monoclinic FeCo$_2$Pt in Cm, No. 8, uniaxial strain ε = -1.5% along [001] | DFT (PBE) | volume 12.4 Å³/atom
Sr2RuTiO6 in P4/mmm, -0.8% biaxial strain in the (001) plane | MACE-MPA-0 (machine-learned potential) | volume 12.3 Å³/atom
tetragonal RhCd$_2$ in P4/mmm, No. 123, -0.8% isotropic strain within the (001) plane | WC | volume 20.2 Å³/atom
wurtzite indium phosphide in P6$_3$mc, No. 186 | CHGNet 0.3.0 (machine-learned potential) | elastic constant C44 13.16 GPa | Poisson's ratio (Hill average) 0.370 | Vickers hardness (empirical estimate) 1.714 GPa | longitudinal speed of sound in a polycrystal 3.466 km/s | transverse speed of sound in a polycrystal 1.574 km/s | elastic Debye temperature 177.4 K [measured: InP (F-43m): Poisson's ratio = 0.36, Knoop hardness = 4.51 GPa, longitudinal speed of sound = 5.16 km/s, transverse speed of sound = 3.08 km/s, Debye temperature = 425 K]
Pb5Se4Te in C2/m, at 0.5 GPa | r2SCAN meta-GGA | volume 30.2 Å³/atom
tetragonal Ag$_2$GaVTe$_4$ in I$\bar{4}$, No. 82 | BLYP | largest spin moment on one atom 2.058 μB
alpha-cesium tin iodide, uniaxial strain ε = +2.4% along [111] | DFT (PBEsol) | calculated band gap 0.15 eV
Pb4S2SeTe in P2/m, -1.5% biaxial strain in the (001) plane | DFT (PBE) | energy relative to the unstrained cell 3.145 meV/atom | mean in-plane stress, positive in tension -1.106 GPa
face-centered cubic gold | WC | volume 17.4 Å³/atom [measured: volume = 16.88 Å³/atom (293 K, diffraction)]
hexagonal TiMo$_3$S$_8$ in P$\bar{6}$m2, No. 187, -2% isotropic strain within the (0001) plane | GFN1-xTB (tight binding) (remark: doubtful: it relaxed to a cell whose proportions differ from the given one's by over 8%) | energy relative to the unstrained cell 8.427 meV/atom | mean in-plane stress, positive in tension -3.990 GPa
CoCu in Pmm2, +0.75% biaxial strain in the (001) plane | PET-OMat-S (machine-learned potential) | energy relative to the unstrained cell 1.215 meV/atom | mean in-plane stress, positive in tension 2.271 GPa
monoclinic Zn$_2$Sn$_2$P$_3$As in C2, No. 5, +1% isotropic strain within the (010) plane | PET-MAD-S 1.6 (machine-learned potential) | volume 23.5 Å³/atom
rhombohedral HfGeSi$_4$N$_8$ in R3m, No. 160 | r2SCAN meta-GGA | electron effective mass 0.36 m_e
perovskite-type YRh3B in Pm-3m | DFT (PBEsol) | volume 14.3 Å³/atom [measured: volume = 14.44 Å³/atom (diffraction)]
trigonal GaAl$_2$P$_2$As in P3m1, No. 156 | HSE06@PBE | calculated band gap 1.83 eV
orthorhombic InGa in Aem2, No. 39, uniaxial strain ε = +1.2% along [001] | DFT-LDA | volume 23.0 Å³/atom